wulfenite (lead molybdate) / PBEsol, at 300 K with vibrations, on the crystal relaxed again in that / mean atomic volume: 15.0 Å³/atom; vs experiment: volume = 14.90 Å³/atom (diffraction)